Computed values

r2SCAN+rVV10 gives orthorhombic TiHfGe2 (space group Cmmm) an electronic density of states near the Fermi level (within about 0.2 eV) of 0.415 states/eV per atom and an average Fermi velocity of 4.246 10⁵ m/s.

DFT (PBE) gives orthorhombic CuK2Sb (space group Cmcm) an average volume per atom of 33 Å^3/atom.

LDA+SOC gives 1T'-TaTe2 (space group C2/m) (-1% biaxial strain in the (001) plane) an electronic density of states near the Fermi level (within about 0.2 eV) of 0.386 states/eV per atom.

MACE-MPA-0 (machine-learned potential) predicts that SnGe (space group I-4m2) has an average volume per atom of 24 Å^3/atom.

SevenNet-0 (machine-learned potential) predicts that rhombohedral In7PAs6 (space group R3m) has an average volume per atom of 29 Å^3/atom.

DFT (PBEsol) predicts that monoclinic AlGaLi2O4 (space group Pc) (+3% biaxial strain in (001), no Poisson relaxation) has a calculated bandgap of 3.8 eV.

PET-OMat-S (machine-learned potential) gives trigonal PtSi5C5Sn (space group P3m1) a ΔE_f of 0.0 eV/atom.

HSE06@PBE predicts that orthorhombic Li2K4AsP (space group Amm2) (-1.5% equibiaxial strain in (001)) has a calculated bandgap of 1.4 eV.

PET-MAD-S 1.6 (machine-learned potential) gives tetragonal SnCdSSe (space group P4/mmm) a ΔE_f of -0.5 eV/atom.

PBE+D3(BJ) gives trigonal Ga6In2Se5S3 (space group P3m1) (under 1 GPa) a unit-cell edge length a of 3.751 angstrom, a lattice parameter c of 31.32 angstrom, a crystal density of 4.957 g cm⁻³, an average nearest-neighbor distance of 2.466 angstrom, a minimum distance from In to its nearest neighbors of 2.500 angstrom and a distance from In to its farthest first-shell neighbor of 2.604 angstrom.

bond-order (force field) gives CdTe a bulk modulus K of 37 GPa. Measurements on it find a bulk modulus of 42 GPa (zincblende, powder, high-pressure XRD).

r2SCAN meta-GGA predicts that TaNbP2 (space group Imm2) (+3% biaxial strain in the (001) plane) has an average volume per atom of 16 Å^3/atom.

rev-vdW-DF2 predicts that Bi2Te3-type In2Te3 (space group R-3m) (at the lattice parameters of Sb2Te3) has an electronic density of states near the Fermi level (within about 0.2 eV) of 0.389 states/eV per atom.

DFT (PBE) predicts that C15 LaMg2 (space group Fd-3m) has an electronic density of states near the Fermi level (within about 0.4 eV) of 1.034 states/eV per atom and an energy relative to the Cmcm phase of -92.04 meV/atom.

DFT-LDA predicts that an atomically thin sheet of VS2 (uniaxially strained in-plane by +3%, normal to a shortest lattice vector) has an electronic density of states near the Fermi level (within about 0.2 eV) of 0.776 states/eV per atom and a uniaxial stress (tension positive) of 2.871 N/m.

optB88-vdW predicts that trigonal MoWS2Se2 (space group P3m1) has a polycrystalline shear modulus in the Voigt-Reuss-Hill approximation of 35.33 GPa, an isotropic Young's modulus in the Voigt–Reuss–Hill (VRH) scheme of 87.25 GPa, a stiffness matrix element C11 of 201.8 GPa, a stiffness matrix element C12 of 49.40 GPa and a stiffness matrix element C13 of 12.35 GPa.

MACE-MPA-0 (machine-learned potential) gives orthorhombic HfSiO4 (space group Fmmm) (-1.6% [010] uniaxial strain) an average volume per atom of 24 Å^3/atom. Experimentally, unstrained HfSiO4 (I41/amd) has a volume of 10.73 Å³/atom (diffraction).

DFT (PBE) gives cubic K2SiF6 (-1.6% [001] uniaxial strain) an average volume per atom of 16 Å^3/atom. Measurements on unstrained K2SiF6 (Fm-3m) find a volume of 14.99 Å³/atom (diffraction).

revPBE predicts that h-BN (space group P63/mmc) has an effective mass of electrons of 0.52 m0.

DFT (PBE) gives phi-In2Ag (space group I4/mcm) an average volume per atom of 23 Å^3/atom. Experimentally, it has a volume of 22.17 Å³/atom (diffraction).

DFT (PBE) predicts that InGaPAs (space group Pmm2) (+0.5% biaxial strain in the (100) plane) has a lowest optical phonon frequency at Γ (imaginary shown as negative) of 61.55 1/cm.

PBE+D3 gives trigonal AlGa5N6 (space group P3m1) (-1.5% equibiaxial strain in (0001)) an effective mass of electrons of 0.21 m0.

DFT (PBEsol) gives thiospinel Cr2ZnS4 a ΔE_f of -0.8 eV/atom.

mBJ predicts that rhombohedral FeBiLaScO6 (space group R3) (+2.4% biaxial strain in (0001), no Poisson relaxation) has a maximum spin magnetic moment on a single atom of 4.100 Bohr magnetons.